Calculated properties

| Crystal | Space group | Functional | Remark | Result | expt. |
|---|---|---|---|---|---|
| rock salt TiN | Fm-3m | DFT (LDA) | - | mean atomic volume 9.1 Å3/atom | volume = 9.51 Å³/atom (diffraction) |
| GaCaSiH | P3m1 | PET-OMAD-S (machine-learned potential) | without LO-TO splitting | top zone-centre optical mode 1137 cm⁻¹ | - |
| TiScLa2O6 | P4/mmm | MACE-MPA-0 (machine-learned potential) | - | formation energy -3.44 eV/atom | - |
| AlGaCu2O4 | P-3m1 | revPBE+D3(BJ) | - | electron band mass 0.55 m_e | - |